DFT results

AlP (Pa-3) was studied in MACE-MPA-0 (machine-learned potential), where its V/N equals 19 Å^3/atom.

Si2GeO6 (C222, #21) (+1.6% uniaxial strain along [100]) was studied in PBE+D3, where its V/N equals 15 Å^3/atom.

Within TPSS, ScGe2TaO6 (Fm-3m, #225) (at 4.5 GPa) is found to have a V/N of 13 Å^3/atom.

GaAlCO (P3m1, #156) was studied in PBE+D3(BJ), where its V/N equals 12 Å^3/atom.

Within RPBE, Mg3ZnO4 (C2/c, #15) is found to have a V/N of 10 Å^3/atom.

CuTaS3 (Pnma, #62) (-2.25% uniaxial strain along [001]) was studied in PET-MAD-S 1.6+D3(BJ) (machine-learned potential), where its V/N equals 19 Å^3/atom. Experiment gives unstrained CuTaS3 (Pnma) a volume of 19.80 Å³/atom (diffraction).

α-quartz SiO2 (+0.75% biaxial strain in the (0001) plane) was studied in DFT (PBEsol), where its V/N equals 13 Å^3/atom. Experimentally, unstrained SiO2 (P3121) has a volume of 12.62 Å³/atom (diffraction).

Cd3ZnSe4 (P3m1) was studied in PET-OMAD-S (machine-learned potential), where its V/N equals 27 Å^3/atom.

Within PET-OMat-S (machine-learned potential), WO3 (Pbca, #61) (remark: doubtful) is found to have a V/N of 14 Å^3/atom. In experiments on WO3 (P21/c), the volume is 13.24 Å³/atom (diffraction).

Within DFT (PBEsol), HfSiC2 (R3m, #160) (-3% biaxial strain in the (0001) plane) is found to have a V/N of 12 Å^3/atom.

Within DFT (PBE), β-tin Si is found to have a V/N of 15 Å^3/atom. In experiments on Si (Fd-3m), the volume is 20.02 Å³/atom (diffraction).

MgBi2O5 (Cmcm, #63) (at 9 GPa) was studied in DFT (PBE), where its V/N equals 15 Å^3/atom.

Within DFT (PBE), Sn2GeSi (P3m1) is found to have a V/N of 29 Å^3/atom.

Within DFT (PBEsol), VWO5 (I4mm, #107) (at 3 GPa) is found to have a V/N of 16 Å^3/atom.

Within DFT (PBE), RuIr (R-3m, #166) is found to have a V/N of 14 Å^3/atom.

Pt3In3Sn2 (Pmm2, #25) (+1% biaxial strain in the (100) plane) was studied in DFT (PBE) (remark: doubtful: the k-mesh, or the interpolation on it, may be too coarse), where its V/N equals 23 Å^3/atom.

Cs2LiVO4 (Cmc2_1, #36) (-1% biaxial strain in the (001) plane) was studied in SevenNet-l3i5 (machine-learned potential), where its V/N equals 20 Å^3/atom. As measured, unstrained Cs2LiVO4 (Cmc21) has a volume of 19.02 Å³/atom (diffraction).

NaInI2O6 (Pc, #7) (-1.5% biaxial strain in the (001) plane) was studied in DFT (PBEsol), where its V/N equals 21 Å^3/atom.

ZrTi7N4 (Cm, #8) (+1% biaxial strain in the (001) plane) was studied in DFT (PBEsol), where its V/N equals 13 Å^3/atom.

Na2LuAgI6 (Fm-3m, #225) was studied in PET-OMAD-S+D3(BJ) (machine-learned potential), where its V/N equals 38 Å^3/atom.

Within DFT (PBEsol), ScInN2 (P4/mmm, #123) (+2% uniaxial strain along [001]) is found to have a V/N of 12 Å^3/atom.

Within PBE+U, NaLiMnO3 (Fdd2, #43) is found to have a V/N of 10 Å^3/atom.

RbFePBr (Cc, #9) (+3% uniaxial strain along [001]) was studied in DFT (PBEsol) (remark: doubtful), where its V/N equals 27 Å^3/atom.

Cr2MoN3 (Immm, #71) was studied in MACE-MPA-0 (machine-learned potential), where its V/N equals 9 Å^3/atom.